Sn2P2Se6 (Pc): calculated and measured properties

Band gap: calculated: HSE06 2.00 eV; r2SCAN+rVV10 1.63 eV; DD-RSH-CAM with spin-orbit coupling 2.00 eV | lab: 2.0 eV (77 K)